Calculated properties

In the lab, CdSnP2 (I-42d) shows a band gap of 1.17 eV and a band gap of 1.16 eV (300 K, reflectance spectra). We ran HSE06 hybrid DFT on chalcopyrite CdSnP2 (I-42d) and found that its calculated minimum vertical gap between the valence and conduction bands is 1.14 eV and its calculated E<sub>g</sub>^SOC is 1.13 eV.

We ran HSE06 hybrid DFT on Rb<sub>5</sub>CuO<sub>2</sub>S (P4/mmm) and found that its calculated minimum vertical gap between the valence and conduction bands is 2.38 eV.

When calcium monophosphide (P-62m) is calculated with HSE06 hybrid DFT, the calculated minimum vertical gap between the valence and conduction bands is 1.74 eV.

When Sr<sub>2</sub>Ti<sub>3</sub>O<sub>8</sub> (C2/m) is calculated with HSEsol, the calculated minimum vertical gap between the valence and conduction bands is 4.73 eV, the calculated E<sub>g</sub>^SOC is 4.56 eV, the theoretical density is 4.42 g/cc and the energy above the convex hull of competing phases is 44 meV per atom.

We ran HSE06 hybrid DFT on BeZnSi<sub>2</sub>P<sub>4</sub> (I-42m) and found that its calculated minimum vertical gap between the valence and conduction bands is 1.55 eV.

We ran HSE06 hybrid DFT on Mg2Zn3SeS4 (I-4m2) and found that its calculated minimum vertical gap between the valence and conduction bands is 3.53 eV.

When NaSm<sub>3</sub>Ti<sub>2</sub>Sb<sub>2</sub>O<sub>14</sub> (P2/c) is calculated with HSE06 hybrid DFT (remark: 4f levels left out), the calculated minimum vertical gap between the valence and conduction bands is 4.05 eV and the calculated E<sub>g</sub>^SOC is 4.02 eV.

When InSbSe<sub>4</sub> (P2/m) is calculated with HSE06 hybrid DFT, the calculated minimum vertical gap between the valence and conduction bands is 0.71 eV.

We ran HSE06 hybrid DFT on AgMg<sub>2</sub>GaSe<sub>4</sub> (I-42m) and found that its calculated minimum vertical gap between the valence and conduction bands is 2.53 eV.

We ran HSE06 hybrid DFT on cesium fluorosulfate (P2<sub>1</sub>/c) and found that its calculated minimum vertical gap between the valence and conduction bands is 7.60 eV.

When LaBiO<sub>3</sub> (R3c) is calculated with HSE06 hybrid DFT, the calculated minimum vertical gap between the valence and conduction bands is 4.62 eV, the calculated E<sub>g</sub>^SOC is 4.14 eV, the theoretical density is 7.37 g/cc and the energy above the convex hull of competing phases is 89 meV per atom.

We ran HSE06 hybrid DFT on CdAl<sub>4</sub>As<sub>4</sub>Se (Cm) and found that its calculated minimum vertical gap between the valence and conduction bands is 2.50 eV.